SCAN run on ordered Mg0.5Zn0.5S (P-4m2), +0.75% biaxial strain parallel to (001) finished: volume per atom = 21.0 Å^3/atom
MS-PBEl run on In2AlSe4 (I-42m) finished: volume per atom = 30.9 Å^3/atom
MACE-MPA-0 (machine-learned potential) run on Ni3Ag2Cu2 (C2/m) finished: volume per atom = 13.4 Å^3/atom
r²SCAN+D3(BJ) run on InGa5Te3Se3 (Cm), -0.5% biaxial strain parallel to (001) finished: volume per atom = 28.4 Å^3/atom
GGA-PBEsol run on ordered Cd0.25Hg0.5Zn0.25Te (I-4), +1.6% biaxial strain parallel to (001) finished: volume per atom = 33.0 Å^3/atom
r²SCAN run on AlAuB4 (P6/mmm) finished: volume per atom = 9.5 Å^3/atom
MACE-MPA-0 (machine-learned potential) run on Ga5Al2P3Sb4 (R3m), +2% biaxial strain in the (0001) plane finished: volume per atom = 26.4 Å^3/atom
r²SCAN run on Ti5MoRh4 (P4/mmm) finished: volume per atom = 14.9 Å^3/atom
MACE-MPA-0 (machine-learned potential) run on Sc3AuIn2 (P4/mmm) finished: volume per atom = 21.8 Å^3/atom
SevenNet-l3i5 (machine-learned potential) run on Al6N3P2As (Pmm2), at 8 GPa finished: volume per atom = 11.9 Å^3/atom
r²SCAN run on Ba6MgZn2In3 (Immm) finished: volume per atom = 37.5 Å^3/atom
PET-OMat-S (machine-learned potential) run on RbPbCl3 (R-3c) finished: volume per atom = 35.4 Å^3/atom
HSE run on PbZrO3 (R-3), +1.5% [0001] uniaxial strain (remark: doubtful: it relaxed to a cell whose proportions differ from the given one's by over 8%) finished: volume per atom = 19.3 Å^3/atom [lab value: unstrained PbZrO3 (Pbam): volume 14.25 Å³/atom (300 K, diffraction)]
PET-OMAD-S+D3(BJ) (machine-learned potential) run on SbCl5 (P63/mmc) finished: volume per atom = 28.7 Å^3/atom [lab value: volume 31.50 Å³/atom (diffraction)]
GGA-PBEsol run on Cs2CaZn2Te4 (C2/m) finished: volume per atom = 34.5 Å^3/atom
r²SCAN run on B2 RuAl (Pm-3m), -1.6% biaxial strain parallel to (110) finished: volume per atom = 13.0 Å^3/atom [lab value: unstrained RuAl (Pm-3m): volume 13.39 Å³/atom (diffraction)]